* cubic V6CoIr [Pm-3, #200]: r²SCAN max. atomic moment 0.78 μ_B, magnetization 0.00 T, modulus of the electron spin polarization P(EF) 0.00 %, energy of the lowest non-ferromagnetic order relative to the ferromagnetic state -5 meV per magnetic atom
* monoclinic V16Se15I [Cm, #8]: r²SCAN max. atomic moment 2.42 μ_B, magnetization 0.00 T, modulus of the electron spin polarization P(EF) 0.00 %, energy of the lowest non-ferromagnetic order relative to the ferromagnetic state -208 meV per magnetic atom
* triclinic Ba5BiIr4O18 [P1, #1]: r²SCAN (remark: the magnetic order is undecided) max. atomic moment 0.97 μ_B, magnetization 0.03 T, energy of the lowest non-ferromagnetic order relative to the ferromagnetic state -75 meV per magnetic atom
* monoclinic Nb25S48 [Cm, #8]: r²SCAN (remark: the magnetic order is undecided) max. atomic moment 0.43 μ_B, magnetization 0.00 T, modulus of the electron spin polarization P(EF) 0.00 %, energy of the lowest non-ferromagnetic order relative to the ferromagnetic state -4 meV per magnetic atom
* triclinic Y16Al15MoO48 [P-1, #2]: r²SCAN0 (remark: the magnetic order is undecided) max. atomic moment 1.57 μ_B, magnetization 0.04 T
* BaGd2PtO5 [P4/mbm]: r²SCAN max. atomic moment 6.84 μ_B, magnetization 0.00 T, energy of the lowest non-ferromagnetic order relative to the ferromagnetic state -3 meV per magnetic atom
* PuSi [Pnma]: r²SCAN max. atomic moment 5.08 μ_B, magnetization 1.54 T, modulus of the electron spin polarization P(EF) 47 %, energy of the lowest non-ferromagnetic order relative to the ferromagnetic state 57 meV per magnetic atom [observed: saturation moment per atom = 0.165 μB (saturation magnetisation)]
* trigonal Ba6Ca2Ru3TaO18 [P3m1, #156]: r²SCAN max. atomic moment 1.45 μ_B, magnetization 0.00 T, energy of the lowest non-ferromagnetic order relative to the ferromagnetic state -41 meV per magnetic atom
* Cr3MnAl2 [P4mm]: r²SCAN max. atomic moment 3.32 μ_B, magnetization 0.09 T, modulus of the electron spin polarization P(EF) 7 %
* Ca7Ce8Re8GaH48 [Imm2]: r²SCAN+U (remark: the magnetic order is undecided) max. atomic moment 1.00 μ_B, magnetization 0.10 T
* trigonal Zr3VFe8 [P3m1, #156]: r²SCAN max. atomic moment 2.62 μ_B, magnetization 0.92 T, modulus of the electron spin polarization P(EF) 16 %
* hexagonal Cs3Fe2F9 [P6_3/mmc, #194]: r²SCAN+U (remark: the magnetic order is undecided) max. atomic moment 3.99 μ_B, magnetization 0.00 T, energy of the lowest non-ferromagnetic order relative to the ferromagnetic state 0.0 meV per magnetic atom
* Fe2CoB2 [Cmmm]: r²SCAN max. atomic moment 2.42 μ_B, magnetization 1.73 T, modulus of the electron spin polarization P(EF) 47 %, energy of the lowest non-ferromagnetic order relative to the ferromagnetic state 10 meV per magnetic atom
* trigonal MoAl15C8 [P3m1, #156]: r²SCAN max. atomic moment 0.92 μ_B, magnetization 0.00 T, modulus of the electron spin polarization P(EF) 0.00 %, energy of the lowest non-ferromagnetic order relative to the ferromagnetic state -37 meV per magnetic atom
* orthorhombic YFeB4 [Pbam, #55]: r²SCAN (remark: the magnetic order is undecided) max. atomic moment 1.62 μ_B, magnetization 0.00 T, modulus of the electron spin polarization P(EF) 0.00 %, energy of the lowest non-ferromagnetic order relative to the ferromagnetic state 0.0 meV per magnetic atom
* rhombohedral CoSc8Al7F48 [R-3, #148]: r²SCAN (remark: the magnetic order is undecided) max. atomic moment 3.13 μ_B, magnetization 0.06 T, energy of the lowest non-ferromagnetic order relative to the ferromagnetic state 0.0 meV per magnetic atom
* tetragonal UIrGa5 [P4/mmm, #123]: r²SCAN max. atomic moment 2.21 μ_B, magnetization 0.00 T, modulus of the electron spin polarization P(EF) 0.00 %, energy of the lowest non-ferromagnetic order relative to the ferromagnetic state -117 meV per magnetic atom
* Y2V2O7 [Fd-3m]: r²SCAN max. atomic moment 0.84 μ_B, magnetization 0.19 T, modulus of the electron spin polarization P(EF) 100 %, energy of the lowest non-ferromagnetic order relative to the ferromagnetic state 9 meV per magnetic atom
* monoclinic GaMoO2 [P2/c, #13]: r²SCAN max. atomic moment 0.43 μ_B, magnetization 0.00 T, modulus of the electron spin polarization P(EF) 0.00 %
* CoAs2O6 [P-31m]: r²SCAN+U+rVV10 max. atomic moment 2.67 μ_B, magnetization 0.00 T, energy of the lowest non-ferromagnetic order relative to the ferromagnetic state -7 meV per magnetic atom [observed: ordered moment = 2.66 μB (for Co, low-temperature neutron powder diffraction)]
* rhombohedral ZnNiO2 [R-3m, #166]: HSE max. atomic moment 1.70 μ_B, magnetization 0.00 T, energy of the lowest non-ferromagnetic order relative to the ferromagnetic state -5 meV per magnetic atom
* orthorhombic Ba2UO3N [Immm, #71]: r²SCAN max. atomic moment 0.93 μ_B, magnetization 0.00 T, energy of the lowest non-ferromagnetic order relative to the ferromagnetic state -19 meV per magnetic atom
* Zr2CoNi [Fm-3m]: r²SCAN max. atomic moment 1.49 μ_B, magnetization 0.03 T, modulus of the electron spin polarization P(EF) 4 %, energy of the lowest non-ferromagnetic order relative to the ferromagnetic state 5 meV per magnetic atom
* tetragonal UCoGa5 [P4/mmm, #123]: r²SCAN max. atomic moment 2.16 μ_B, magnetization 0.00 T, modulus of the electron spin polarization P(EF) 0.00 %, energy of the lowest non-ferromagnetic order relative to the ferromagnetic state -81 meV per magnetic atom